formula, space group, functional, bulk modulus B [GPa], experiment
monoclinic In₃Al₁₃S₂₁, Cm, r2SCAN, 28, -
orthorhombic YNi₅Zn₇, Imm2, r2SCAN, 132, -
rhombohedral AgNiSe₂, R-3m, r2SCAN, 82, -
tetragonal Sr₂Ag₃Zn₄Sn, P-4m2, r2SCAN, 58, -
rhombohedral Sr₂YRh₉, R-3m, r2SCAN, 143, -
tetragonal Nb₂Ni₂Pd, P4/mbm, r2SCAN, 216, -
Cs2LiCo(CN)6, Fm-3m, r2SCAN, 28, -
BaAu2Al2, C2/c, r2SCAN, 66, -
SrAg2ZnF8, P-1, r2SCAN, 51, -
EuPdSn, Pnma, r2SCAN, 73, -
tetragonal Sc₃RuAl₂, P4/mmm, r2SCAN, 101, -
hexagonal Rh₂SbTe, P-6m2, r2SCAN, 144, -
hexagonal Y₃Al₄Ge₂, P-62m, r2SCAN, 84, -
cubic LaYRh₄, F-43m, r2SCAN, 154, -
monoclinic copper germanium selenide, Cc, r2SCAN, 68, -
half-Heusler TiPtSn, F-43m, r2SCAN, 151, -
orthorhombic HfCu₆Al, Pmm2, r2SCAN, 151, -
BaCuSn2, Cmcm, r2SCAN, 50, -
tetragonal ZrFeGe₂, P4/nmm, r2SCAN, 127, -
Sr2NdSbO6, P21/c, r2SCAN, 136, -
rhombohedral Tl₃ZrF₇, R3m, r2SCAN, 32, -
orthorhombic iron tetraboride, Immm, r2SCAN, 285, "FeB4 (orthorhombic Pnnm): bulk modulus = 252 GPa (300 K, single crystal X-ray diffraction in diamond anvil cell)"
cubic caesium perchlorate, F-43m, r2SCAN, 14, CsClO4 (Pnma): bulk modulus = 15 GPa
cubic Ba₂DyBiO₆, Fm-3m, r2SCAN, 131, -